ordered Cd$_{0.6}$Zn$_{0.4}$Se$_{0.4}$Te$_{0.6}$ (Imm2), biaxially strained by +1% in the (010) plane | Stillinger-Weber (force field) | lowest optical phonon at the zone centre (negative if imaginary) 43.50 cm⁻¹
LiYPtPb (F-43m), on the lattice of LiYPtSn | r²SCAN | mean distance to the nearest neighbour 2.903 Å | mean distance from the Pb site to its 8 nearest neighbours 2.903 Å
CaPdCu$_{4}$ (F$\bar{4}$3m) | HSE06 | bulk modulus 94 GPa
BaVNiAs$_{2}$ (I$\bar{4}$m2) | LDA | magnetic moment 0.2 μB/atom
SiSe$_{2}$ (I$\bar{4}$2d) | r²SCAN | density 3.897 g/cm³ | mean distance to the nearest neighbour 2.289 Å | lattice constant a 5.886 Å | lattice constant c 9.152 Å | mean distance from the Se site to its 2 nearest neighbours 2.289 Å [experimental value: SiSe2 (phase not stated): density = 3.665 g/cm³]
Rb$_{2}$K$_{3}$AgO$_{2}$Te (Pmm2) | PBEsol | lowest optical phonon at the zone centre (negative if imaginary) 51.88 cm⁻¹ | mean electronic relative permittivity 3.483 | long-wavelength refractive index (mean over directions) 1.866
Sn3S2Se4 (P3m1), +0.5% uniaxial strain along [0001] | SevenNet-l3i5+D3(BJ) (machine-learned potential) | energy relative to the unstrained cell 0.042 meV/atom | uniaxial stress, positive in tension 0.106 GPa
AgCuCdSnSe$_{3}$S (P1) | PET-OMat-S (machine-learned potential) | formation energy -0.4 eV/atom
IrGe (Pnma) | AM05 | volume 15 Å³/atom [experimental value: volume = 15.37 Å³/atom (diffraction)]
TiTaGe (P4/nmm) | r²SCAN | lattice constant a 3.770 Å | lattice constant c 7.187 Å | density 9.799 g/cm³ | mean distance to the nearest neighbour 2.625 Å | mean distance from Ti to its 5 nearest neighbours 2.701 Å
K$_{2}$Pb$_{2}$O$_{3}$ (I2$_{1}$3) | r²SCAN | volume 22 Å³/atom [experimental value: volume = 21.31 Å³/atom (diffraction)]
VAlO$_{2}$ (R$\bar{3}$m) | HSE06 (remark: doubtful: the cells may be in different spin or electronic states, so their differences needn't come from the stated change; without LO-TO splitting) | highest zone-center phonon 656 cm-1
ZnLi$_{3}$ (Pm$\bar{3}$m), in the unit cell of ZnAg$_{3}$ | HSEsol | theoretical band gap 0.0 eV
perovskite Ti$_{3}$AlC, biaxially strained by +1.2% in the (001) plane | HSE03 | volume 15 Å³/atom
C$_{3}$Si$_{5}$Ge$_{8}$ (R3m) | r²SCAN+rVV10 (remark: doubtful: it includes the strain energy of another functional's geometry) | formation energy 0.4 eV/atom
ordered ZnSn$_{0.75}$Ge$_{0.25}$N$_{2}$ (P1) | HSE06 | lowest optical phonon at the zone centre (negative if imaginary) 108.8 cm⁻¹
NbGe2 (I4/mmm) | SCAN | theoretical band gap 0.0 eV [experimental value: NbGe2 (phase not stated): band gap = 0 eV (metallic, no gap)]
AgAlSiS$_{4}$ (I$\bar{4}$) | HSE06 | theoretical band gap 4.0 eV
ReNi$_{5}$ (P$\bar{6}$2m) | LDA | density of states within about 0.2 eV of the Fermi level 1.303 states/eV per atom
CsAcS2 (P63/mmc) | LDA | volume 33 Å³/atom
Sr$_{3}$In$_{2}$O$_{6}$ (I4/mmm) | r²SCAN | theoretical smallest direct gap 2.212 eV
CoPS$_{4}$ (C2/m) | r²SCAN+rVV10 | hole mass (harmonic mean over directions) 0.719 m_e
Hf$_{5}$InN$_{4}$ (Pm) | rVV10 | bulk modulus 159 GPa
GeB (Iba2) | optB88-vdW | theoretical band gap 0.0 eV
AlPO4 (I-4) | PBEsol | shear modulus (Hill average) 21.21 GPa | Young's modulus (Hill average) 46.17 GPa | elastic constant C11 64.32 GPa | elastic constant C12 -28.46 GPa | elastic constant C13 12.24 GPa [experimental value: AlPO4 (berlinite, P3121): shear modulus = 33 GPa (single crystal, 298 K, isotropic average)]
GaAl4As2Sb3 (I-4m2) | TPSS | formation energy -0.2 eV/atom
m-HfO$_{2}$, -1.2% uniaxial deformation along [100] | PBE0 | theoretical band gap 6.5 eV [experimental value: unstrained HfO2 (monoclinic, P21/c): band gap = 5.8 eV]
ordered Ba$_{0.5}$Ca$_{0.5}$Au (P4/mmm) | PBEsol | formation energy -0.7 eV/atom
BaSrCu2 (P4/mmm) | HSE06 | theoretical band gap 0.0 eV
BeZn$_{4}$STe$_{4}$ (I$\bar{4}$) | MACE-MPA-0 (machine-learned potential) | bulk modulus 51 GPa
Ga$_{3}$NPSb (P1) | r²SCAN | density of states within about 0.4 eV of the Fermi level 0.097 states/eV per atom
ordered Y$_{3}$Zn$_{0.5}$Hg$_{1.5}$In (I4mm) | PET-OMat-S (machine-learned potential) | formation energy -0.5 eV/atom